With DFT-PBEsol, we obtain for rock-salt ScSb (No. 225) a c44 of 23.96 GPa, a Hill-averaged Poisson ratio of 0.275, an aggregate compressional wave velocity VP of 4.667 km/s, a speed of sound (shear waves, polycrystal) of 2.601 km/s and a θD from the mean sound velocity of 296.8 K.

With DFT-r2SCAN, we obtain for monoclinic Fe5Si (No. 12) (FM state) a magnetic moment per atom of 2.07 μB per atom.

With r2SCANh, we obtain for hexagonal CaPdO3 (No. 186) a calculated band gap of 2.91 eV.

With PET-MAD-S 1.6 (machine-learned potential), we obtain for NaInPH (P63mc) a bulk modulus B of 32 GPa.

With MACE-MPA-0 (machine-learned potential), we obtain for Co2Si (P-62m) a volume per atom of 10.7 Å^3/atom. Experimentally, Co2Si (Pnma) has a volume of 10.89 Å³/atom (diffraction).

Calculations on Ni3Cd (Pmm2) with DFT-HSE06 yield a calculated band gap of 0.00 eV.

With DFT (LDA), we obtain for orthorhombic MnFe (No. 67) a magnetic moment per atom of 1.38 μB per atom.

Calculations on tetragonal Nb7Cu (No. 139) (under +5.4% shear between [001] and [100]) with DFT-HSE06 yield an average DOS within approximately ±0.2 eV of the Fermi level of 0.811 states/eV per atom.